Calculated properties

anatase-type ZrO$_2$ (-0.75% uniaxial strain along [001]) was studied in DFT (PBE), where its theoretical band gap equals 3.94 eV. In the lab, unstrained ZrO2 (P21/c) shows a band gap of 5.5 eV.
Within GW (G0W0@PBEsol), orthorhombic GeSe is found to have a theoretical band gap of 1.11 eV. When it is measured, the band gap is 1.1 eV (orthorhombic distorted rocksalt).